We ran evGW@r2SCAN on Ba4BiI5 (Immm) ([010]–[001] shear strain: +3.38%) and found that its calculated minimum vertical band gap is 2.786 eV.

We ran N12 on AgCo2GaTe4 (I-42m) (remark: not the ground state; doubtful) and found that its near-Fermi-level density of states (DOS, window half-width ≈ 0.2 eV) is 0.856 states/eV per atom.

We ran DFT-PBEsol on IrCo5Ag2 (Amm2) (uniaxial ε_[001] = +1%, ε_⊥ = 0) and found that its mean nearest-neighbour distance is 2.475 angstrom, its shortest Co–neighbor distance in the first coordination shell is 2.388 angstrom and its longest center-to-vertex distance in the Co coordination polyhedron is 2.718 angstrom.

We ran PBEsol+D3 on C6N6O3 (P2_1) (under biaxial strain of +1.5% in the (001) plane) and found that its calculated band gap is 2.74 eV.

We ran r2SCAN+D3(BJ) on C11H17NO3 (P1) and found that its volume is 8.4 Å^3/atom. Experiment gives C11H17NO3 (P1) a volume of 8.79 Å³/atom (150 K, diffraction).

We ran DFT (LDA) on a sheet of NbSnSe4 and found that its near-Fermi-level density of states (DOS, window half-width ≈ 0.2 eV) is 0.501 states/eV per atom.

When AsP3 (R3m) (-1.5% biaxial strain in the (0001) plane) is calculated with r2SCAN+D3(BJ), the reflectance at 589 nm is 31.75 %, the 589 nm refractive index is 3.516, the extinction coefficient at 589 nm is 0.461, the 193 nm refractive index is 1.645 and the extinction coefficient at 193 nm is 2.335.

We ran SOGGA on LaAg3Sb2 (P-3m1) ([1-100]–[11-20] shear strain: +3.38%) and found that its E(ε) − E(0) is 3.586 meV atom⁻¹ and its σ_shear is 1.558 GPa.

We ran MACE-MPA-0 (machine-learned potential) on CaTiGe2O7 (C2) (under biaxial strain of +1% in the (001) plane, other dimensions fixed) and found that its E(ε) − E(0) is 2.139 meV atom⁻¹ and its ⟨σ_∥⟩ (tension positive) is 2.637 GPa.

We ran DFT-PBEsol on CrPt4 (P-1) and found that its formation enthalpy is -0.15 eV per atom.

When SrCa3Po4 (Pm-3m) (+1.5% biaxial strain in the (110) plane) is calculated with DFT-PBEsol, the strong optical absorption onset E_onset at 10 μm⁻¹ is 2.298 eV, the reflectance at 589 nm is 32.34 %, the 589 nm refractive index is 3.613, the extinction coefficient at 589 nm is 0.285, the 193 nm refractive index is 1.032 and the extinction coefficient at 193 nm is 2.111.

When ordered CdS0.75Se0.25 (Pc) is calculated with DFT-HSE06, the relative energy E_rel (reference: Pmn21 ordering) is 1.144 meV atom⁻¹.

We ran MS2 on Nb5W4Co (P4/mmm) and found that its calculated band gap is 0.00 eV.

We ran DFT-HSE06 on BaAg2GeSSe3 (Cm) (uniaxially strained by -0.75% along [100]) and found that its calculated band gap is 1.13 eV.

We ran M08-SO on InGaPAs (Pmm2) (-1.6% biaxial strain in the (001) plane) and found that its calculated minimum vertical band gap is 2.786 eV.

When PbHg2BeTe4 (R3m) is calculated with SOGGA, the volume is 33.1 Å^3/atom.

When F (Cmce) (P = 2 GPa) is calculated with HSE06+D3, the volume is 13.1 Å^3/atom.

When SrRh4P3 (P4/mmm) is calculated with MS1 (remark: doubtful: it includes the strain energy of another functional's geometry), the formation enthalpy is -0.85 eV per atom.

We ran BEEF-vdW on Pd2Co3Pt2Ni (I-4m2) (under biaxial strain of +1.5% in the (100) plane) and found that its spin polarization near the Fermi level is -69.45 % and its highest spin magnetic moment among all atomic sites is 1.933 μB.

We ran DFT-PBEsol on MgCdHgSe3 (C222_1) and found that its harmonic mean of the directional hole effective masses is 0.185 m0, its G_Hill is 14.77 GPa, its VRH-averaged elastic modulus E is 40.32 GPa, its ν (Hill average) is 0.365 and its longitudinal sound velocity v_l (polycrystalline) is 3.486 km/s.

When C2H5N3O3 (Cc) (P = 3 GPa) is calculated with HSE06+BSE, the E_b^exc of the direct-exciton ground state is 2.087 eV and the lowest bright exciton energy is 3.708 eV.

We ran DFT-PBEsol on V5Si (Cmmm) (P = 5 GPa) and found that its near-Fermi-level density of states (DOS, window half-width ≈ 0.2 eV) is 0.937 states/eV per atom.

We ran DFT-r2SCAN on AlNb2Mo (Fm-3m) and found that its theoretical density is 7.644 g/cm^3, its mean nearest-neighbour distance is 2.793 angstrom, its cell length a is 6.450 angstrom and its shortest distance between molybdenum and a neighbouring atom is 2.793 angstrom.

When ScPb2NbO6 (Amm2) is calculated with rSCAN, the calculated minimum vertical band gap is 3.128 eV. Measurements on ScPb2NbO6 (alloy, Pm-3m) find a band gap of 3.2 eV (optical absorption edge).